Simulation summary

LaNiGa₅ (P4/mmm) by SevenNet-0 (machine-learned potential) -> volume 19.0 Å³ per atom
scheelite-type calcium molybdate (I4₁/a), under 8 GPa pressure by PBEsol -> volume 11.8 Å³ per atom [measured: CaMoO4 (I41/a) at ambient pressure: volume 12.99 Å³/atom (298 K, diffraction)]
SnTe₃ (P4/nmm), initial structure: P21/m by rVV10 -> energy of formation -0.11 eV per atom
pyrochlore-type scandium disilicate, +4.5% [001]/[110] shear strain by SCAN (remark: doubtful) -> hole mass (harmonic mean over directions) 1.408 m_e
In₅GaAlP₇ (R3m) by PET-OMat-S (machine-learned potential) -> energy of formation -0.29 eV per atom
chalcopyrite CdSnP2 (I-42d), -1.5% biaxial strain in the (001) plane by PBEsol -> energy relative to the unstrained cell 3.775 meV/atom, mean in-plane stress, positive in tension -1.297 GPa
AsAlNSb (P3m1) by PET-OMat-S (machine-learned potential) -> energy of formation 0.41 eV per atom
UCuBi₂ (P4/nmm) by r2SCAN (remark: not the ground state) -> energy of formation -0.15 eV per atom
WCrSi₄C₆ (P3m1), (0001) in-plane biaxial strain of +2.4% by MS0 -> computed band gap 0.00 eV
Rb₃K₂LiAs₂ (R3̄m) by HSE06 -> computed smallest direct gap 1.278 eV, shear modulus (Hill average) 7.06 GPa, Young's modulus (Hill average) 18.26 GPa, elastic constant C11 30.39 GPa, elastic constant C12 11.54 GPa, elastic constant C13 3.61 GPa
Al₅BP₆ (C2/m) by TM -> volume 15.3 Å³ per atom
Hf₆Ga₂B (P4/mmm) by r2SCAN -> density 11.82 g/cm³, mean distance to the nearest neighbour 2.609 Å, lattice constant a 4.466 Å, lattice constant c 8.601 Å, mean distance from the B site to its 6 nearest neighbours 2.250 Å
Pb₃SeTe₂ (Cmmm), under 6 GPa pressure by r2SCAN -> volume 27.1 Å³ per atom
LiCa5Hg5Sn (Imm2) by r²SCAN+D3(BJ)-ATM (remark: doubtful: it includes the strain energy of another functional's geometry) -> energy of formation -0.60 eV per atom
vanadyl phosphate (P4/nmm), initial structure: P4/nmm by r2SCAN -> computed smallest direct gap 1.972 eV
MgAg5 (P-62m) by SCAN -> computed band gap 0.00 eV
La₂PbHfO₆ (R3), keeping the La₂PbTiO₆ lattice by r²SCANh -> computed band gap 4.18 eV
PtFe6Ni7 (P4/mmm) by BEEF-vdW (remark: doubtful: the average over energy may be far from the value at the Fermi level itself, and can even change the other way) -> density of states within about 0.4 eV of the Fermi level 0.865 states/eV per atom
Ti3Ru (Fm-3m) by AM05 -> net moment 0.00 μB per atom
scandium(III) selenide (Fddd), uniaxial strain ε = +1.5% along [001] by PBEsol (remark: doubtful) -> mean electron mass 0.37 electron masses
BaMg₂Si₂O₇ (C2/c), uniaxial strain ε = +1% along [100] by DD-r²SCANH -> computed smallest direct gap 8.672 eV
AlCuF₆ (R3̄) by SevenNet-l3i5 (machine-learned potential) -> volume 11.5 Å³ per atom
BaSrAu₂Sn (Imm2), 47% unlike-species pairs, Imm2 ordering by PET-MAD-S 1.6 (machine-learned potential) -> bulk modulus 46 GPa
IrGa2O6 (Pnnm), -1% uniaxial strain along [100] by r2SCAN -> density of states within about 0.4 eV of the Fermi level 0.451 states/eV per atom, energy relative to the unstrained cell 0.390 meV/atom, uniaxial stress, positive in tension -0.818 GPa